Calculated properties

CaTiO3 (R3c), start: r²SCAN | GW (G0W0 from r2SCAN) | calculated band gap: 4.73 eV; vs lab value: CaTiO3 (perovskite, Pnma): band gap = 3.49 eV (commercial sample)
fluorite-type yttrium(II) hydride | PBEsol, at 300 K with vibrations | volume at 300 K with vibrations by PBEsol: 11.74 Å³ per atom; vs lab value: volume = 11.71 Å³/atom (diffraction)
titanium(IV) oxide (I4/mmm) | HSE | calculated band gap: 3.11 eV; vs lab value: TiO2 (phase not stated): band gap = 3.05 eV (at T above 800 K)
antimony chloride oxide (P21/m) | r2SCAN+D4 | volume: 22.4 Å³/atom; vs lab value: SbOCl (P21/c): volume = 22.66 Å³/atom (diffraction)
GaMgLi2 (Fm-3m) | r²SCAN | energy of formation: -0.21 eV/atom
In3TlRbBr5 (P1) | r2SCAN+rVV10 | energy of formation: -1.00 eV/atom
PbSnS2 (P21/m) | r2SCAN+rVV10 (remark: without LO-TO splitting) | top optical phonon: 279 cm-1
Lu2Br2Cl (C2/m) | HSE06+D3 | volume: 25.5 Å³/atom
NbSe2Cl2 (P-1) | r2SCAN+rVV10 | net moment: 0.00 μB/atom
In2Y (Imma) | r2SCAN, Reuss's bound at 300 K | Reuss bulk modulus at 300 K by r2SCAN: 58.2 GPa
CdAg2K2 (R-3m) | r²SCAN | spin polarisation of the current, negative for the minority spin: 0.0 %
CaLa4Ni2N3 (Amm2) | r²SCAN | net moment: 0.00 μB/atom
PtNb4Hf3 (P4mm) | r²SCAN | density: 12.10 g/cm³ | cohesive energy: 6.58 eV/atom | states at Fermi level: 1.201 per eV per atom
Nb2LiN3 (C2/m) | a learned potential, on a structure that the potential relaxed and DFT didn't | volume by a learned potential, on a structure that it relaxed and DFT didn't: 9.96 Å³ per atom | formation energy by a learned potential, on a structure that it relaxed and DFT didn't: -1.134 eV per atom | energy above rivals by a learned potential, on a structure that it relaxed and DFT didn't: 23 meV per atom
Ta2BiLaO8 (C2), wavelength: 1064 | at 1064 nm, r2SCAN carried to HSE06's gap by Miller's rule | phase-matched effective d at 1064 nm in the best direction: 2.51 pm/V | phase-matched d²/n³ at 1064 nm: 0.617 pm²/V² | powder's d at 1064 nm: 2.20 pm/V | largest d for like polarisations at 1064 nm: 3.66 pm/V
Ni3InH (Pm-3m) | r²SCAN | net moment: 0.00 μB/atom